Calculated properties

Compound & Symmetry & Method & Remark & Volume [Å3/atom] & observed \\
\hline
Fe6AlIn3Si6 & P1, triclinic & PBEsol & - & 13 & - \\
TaNbInC & P-6m2, hexagonal & PET-OMat-S (machine-learned potential) & - & 16 & - \\
ZrSn2Se6 & P-31c, trigonal & rev-vdW-DF2 & - & 26 & - \\
CsOsNO3 & Pnma, orthorhombic & MACE-MPA-0 (machine-learned potential) & doubtful: it relaxed to a cell whose proportions differ from the given one's by over 8% & 22 & volume = 20.53 Å³/atom (diffraction) \\
Ba2Sn2S5O & I4/mmm, tetragonal & SevenNet-l3i5 (machine-learned potential) & - & 24 & - \\
Ni2AuIn2 & P4/mbm, tetragonal & r2SCAN & - & 16 & - \\
YScPt2 & P4/mmm, tetragonal & PBEsol & - & 19 & - \\
Ti4Au4AlTl3 & P-43m, cubic & HSE06 & - & 20 & - \\
Ta & Pm-3n & SG4 & - & 18 & Ta (P-421m): volume = 18.41 Å³/atom (diffraction) \\
Y2Ni3InGe4 & P-4m2, tetragonal & r2SCAN+rVV10 & - & 17 & - \\
Ca4Ir4Ga2SiGe & I4mm, tetragonal & PBEsol & - & 20 & - \\
BiSF & Pnma, orthorhombic & rVV10 & - & 20 & - \\